crystal, space group, experimental value, theory, mean atomic volume [Å³/atom]
Ba2Pd6Si, Immm, -, r2SCAN, 19.8
Bi2 O5 Ti1, Cmc21, -, r2SCAN, 15.5
As1 Ca8 O48 Ru8 Sr8 Y7, P1, -, r2SCAN, 13.2
As1 Cs10 Cu4 Li1 Nb4 Te20, C2, -, r2SCAN+rVV10, 37.5
As1 Bi1 Se3, C2/m, -, r2SCAN+D4, 27.2
Au7 Pd3, C2/m, -, r2SCAN, 16.7
fluorapatite (Ca5(PO4)3F), -, volume 12.52 Å³/atom (diffraction), r2SCAN, 12.4
Ba1 Ca1 Pd4 Si4, P4/mmm, -, r2SCAN, 19.5
O5 Si1 W1, P4/n, -, r2SCAN+U+rVV10, 11.6
Al1 As8 Ga1 Li2 Si4, P-4, -, r2SCAN, 21.6
Be2 Cu1 Gd1 Hg16 Se20, P-4, -, r2SCAN+rVV10, 27.3
CoCu2In3, Cmmm, -, r2SCAN, 17.9
Ga3 In13 Sb22, P3m1, -, r2SCAN+rVV10, 32.9
Ba3 O4 Zn1, Pmm2, -, r2SCAN, 18.6
B6 C6 Ca2 Pa1, Pbam, -, PBEsol, 10.2
Ga18 Lu17 N1 O53 Zr1, P3m1, -, r2SCAN, 11.9
W3TcSi8, P4/mmm, -, r2SCAN, 13.3
As2 Ca3 Pb1 Se2 Sn1, P-3m1, -, r2SCAN+rVV10, 26.6
CdBe2S3, Cmc21, -, HSE06, 17.2
HgSn13Se26, R-3, -, r2SCAN+rVV10, 26.7
O2 Si1, P2/c, O2 Si1 (P3221): volume 12.56 Å³/atom (diffraction), r2SCAN+rVV10, 14.4
Li5AlH2F6, P4332, -, r2SCAN, 9.5
Mn3In2Cl8, C2/m, -, r2SCAN+rVV10, 27.0
BaTcO3, P63/mmc, -, r2SCAN, 13.8